First-principles data

compound  symmetry  system  functional  result  measured
Ti2Co2Ni2GaAl  #115  -  DFT (PBEsol)  enthalpy of formation -0.58 eV atom⁻¹  -
Zn2Pb2PBi2Sb  #1  -  PET-OMat-S (machine-learned potential)  ΘD (elastic) 146.2 K  -
TaNb2SiGe  #26  4 + 4 superlattice  DFT (PBEsol)  density of states within about 0.4 eV of the Fermi energy 0.549 states/eV per atom  -
Ca6SnGeO2  #51  2 + 2 superlattice  HSE06 hybrid DFT  enthalpy of formation -1.65 eV atom⁻¹  -
ZrTiS4  C2/m  -  rVV10  enthalpy of formation -1.55 eV atom⁻¹  -
A15 V3Si  Pm-3n  -  PET-OMAD-S (machine-learned potential)  atomic volume 12.5 Å³ per atom  volume = 13.15 Å³/atom (diffraction)
Rb6TeSe5  #157  -  DFT (PBEsol)  enthalpy of formation -0.90 eV atom⁻¹  -
TiMoMgC  #186  -  OFR2  density of states within about 0.4 eV of the Fermi energy 0.645 states/eV per atom  -
ZrTiSi4  C2/m  2 + 2 superlattice  TASK  density of states within about 0.4 eV of the Fermi energy 0.242 states/eV per atom  -
SrCuP  #187  -  DFT (PBEsol)  C33 116.9 GPa; C44 40.23 GPa; polycrystalline Poisson's ratio ν (Hill average) 0.231; polycrystalline longitudinal sound velocity 5.284 km/s; aggregate shear-wave velocity VS 3.127 km/s; ΘD (elastic) 379.0 K  -
Ba2CuO3  #71  -  PBEsol+DMFT  largest paramagnetic-state d-shell local moment at long times 0.050 μ_B; largest equal-time local magnetic moment of any d shell 0.689 μ_B; QP mass enhancement 1.198  -
Mo2Ni3Pt3  R-3m  2 + 2 superlattice  EAM (force field)  atomic volume 13.7 Å³ per atom  -
antifluorite dimagnesium silicide  -  -  DFT (PBEsol)  bulk modulus B0 57 GPa  bulk modulus = 57 GPa
Ca2PdIrIn  #47  1 + 1 superlattice  PET-OMAD-S (machine-learned potential)  enthalpy of formation -0.57 eV atom⁻¹  -
Ti3V3MoFe  R3  1 + 1 superlattice  DFT (PBEsol)  enthalpy of formation 0.00 eV atom⁻¹  -
UCuP2  #129  -  DFT (PBEsol)  enthalpy of formation -0.63 eV atom⁻¹  -